DFT results

Compound	Symmetry	Functional	Formation energy [eV per atom]	experiment
B19 MoPt	-	r²SCAN-L	-0.30	-
SbF3	Ama2	PBEsol	-2.31	formation enthalpy -217.2 kcal/mol (298 K)
B2 ScPt	-	r²SCANh	-1.35	formation enthalpy -209.6 kJ/mol
CsTmZnTe3	Cmcm	PBE	-1.09	-
Ni3Si	Pm-3m	optB86b-vdW	-0.46	formation enthalpy -149 kJ/mol (298 K)
CrBr3	R-3	HSE06	-1.10	formation enthalpy -433 kJ/mol (298 K)
ErBiW2O9	Pnma	r²SCAN+D3	-2.54	-
Ag7AsS6	P213	PBE0	-0.17	formation enthalpy -201 kJ/mol (by electromotive force measurements)
cubic Laves phase CaAl2	-	HSEsol	-0.34	formation enthalpy -100 kJ/mol, or -0.346 eV/atom
KAg11V4O16	Pbca	r²SCAN+D4	-1.38	-
CaB6	Pm-3m	PBEsol	-0.39	formation enthalpy -28.6 kcal/mol (298 K)
LiCa3OsO6	R-3c	BEEF-vdW	-2.33	-
chalcopyrite CdSnP2	I-42d	rev-vdW-DF2	-0.09	formation enthalpy -89.8 kJ/mol
rubidium-intercalated graphite (RbC8)	-	revPBE	-0.01	formation enthalpy -48.5 kJ/mol (from graphite and excess metal)
KGaSnSe4	I222	HSE06	-0.82	-
B2 ZrCo	Pm-3m	rev-vdW-DF2	-0.32	formation enthalpy -71.6 kJ/mol (298 K, direct synthesis calorimetry)
Sr2Si5N8	Pmn21	PBEsol	-1.32	-
melonite (NiTe2)	-	PBE	-0.22	formation enthalpy -21 kcal/mol (298 K)
enargite-type Cu3PS4	-	r2SCAN	-0.38	-
Ba(IO3)2·H2O	C2/c	revPBE	-0.91	formation enthalpy -1337 kJ/mol for Ba(IO3)2(H2O) (monoclinic, 298 K)
Sc2Co	I4/mcm	HSEsol	-0.09	formation enthalpy -80.2 kJ/mol, or -0.277 eV per atom (give or take 0.02, by direct synthesis calorimetry)
theta-Fe4Al13	C2/m	vdW-DF-cx	-0.33	-
orthorhombic PbHfO3	Pbam	PBE0	-2.59	-
In4Te3	Pnnm	HSE06, corrected for spin-orbit coupling	-0.37	formation enthalpy -235.5 kJ/mol (powder, 298.15 K, bomb calorimetry of the reaction with Te to InTe)